Calculated properties

formula  symmetry  theory  remark  result  experimental value
orthorhombic Ba3 Mo1 O7 Tc1  Cmcm, #63  r²SCAN  the magnetic order is undecided  max. atomic moment 1.41 Bohr magnetons; magnetization 0.07 T; abs(P(E_F)) 100 %  -
Sr3MnO4  Pmmm  r²SCAN  the magnetic order is undecided  max. atomic moment 2.60 Bohr magnetons; magnetization 0.00 T; abs(P(E_F)) 0.00 %; FM stabilisation energy against the most favourable competing order -1 meV per magnetic atom  -
hexagonal NiCO3 (nickelous carbonate)  P6322, #182  HSE  -  max. atomic moment 1.75 Bohr magnetons; magnetization 0.50 T; FM stabilisation energy against the most favourable competing order 1 meV per magnetic atom  NiCO3 (R-3c): ordered moment = 1.9 μB (for Ni, at 4.5 K, by neutron diffraction, on a powder)
PdNbO4  P2/c  r²SCAN  -  max. atomic moment 0.54 Bohr magnetons; magnetization 0.00 T; FM stabilisation energy against the most favourable competing order -6 meV per magnetic atom  -
orthorhombic Bi2 Fe2 O5  Pnma, #62  r²SCAN+U+rVV10  -  max. atomic moment 3.43 Bohr magnetons; magnetization 0.00 T; FM stabilisation energy against the most favourable competing order -36 meV per magnetic atom  -
K4Mg2TiIrO6F6  I4/mmm  r²SCAN+rVV10  -  max. atomic moment 0.94 Bohr magnetons; magnetization 0.00 T; FM stabilisation energy against the most favourable competing order -68 meV per magnetic atom  -
rhombohedral Mn8 Si1 V7  R-3m, #166  r²SCAN  -  max. atomic moment 2.89 Bohr magnetons; magnetization 0.30 T; abs(P(E_F)) 16 %  -
Cu2RhTiO6  Ibca  r²SCAN  -  max. atomic moment 0.61 Bohr magnetons; magnetization 0.00 T; FM stabilisation energy against the most favourable competing order -7 meV per magnetic atom  -
Ca4Nd4Cu3Al2O16  Cmcm  r²SCAN  4f moments left out  max. atomic moment 0.49 Bohr magnetons; magnetization 0.00 T; FM stabilisation energy against the most favourable competing order -60 meV per magnetic atom  -
orthorhombic Al1 Ge1 Mn6 Ti4  Amm2, #38  r²SCAN  -  max. atomic moment 2.92 Bohr magnetons; magnetization 0.16 T; abs(P(E_F)) 2 %  -
Bi6FeNb3O18  P1  HSE  -  max. atomic moment 3.90 Bohr magnetons; magnetization 0.00 T; FM stabilisation energy against the most favourable competing order -2 meV per magnetic atom  -
cubic Fe3 I4 Te1  P213, #198  r²SCAN+U+rVV10  the magnetic order is undecided  max. atomic moment 3.57 Bohr magnetons; magnetization 0.00 T; FM stabilisation energy against the most favourable competing order -35 meV per magnetic atom  -
Cu2O(O2)  C2/c  r²SCAN+U  -  max. atomic moment 0.61 Bohr magnetons; magnetization 0.00 T; FM stabilisation energy against the most favourable competing order -50 meV per magnetic atom  -
tetragonal Co8 Si1 Sn3 Ti4  I4/mmm, #139  r²SCAN  -  max. atomic moment 1.22 Bohr magnetons; magnetization 0.44 T; abs(P(E_F)) 100 %; FM stabilisation energy against the most favourable competing order 120 meV per magnetic atom  -
triclinic Co1 F6 Sb1  P-1, #2  r²SCAN+U+rVV10  -  max. atomic moment 2.65 Bohr magnetons; magnetization 0.00 T; FM stabilisation energy against the most favourable competing order -14 meV per magnetic atom  -
monoclinic Co1 Fe1 Si1 Ti2  Cm, #8  r²SCAN  the magnetic order is undecided  max. atomic moment 2.36 Bohr magnetons; magnetization 0.37 T; abs(P(E_F)) 4 %; FM stabilisation energy against the most favourable competing order 2 meV per magnetic atom  -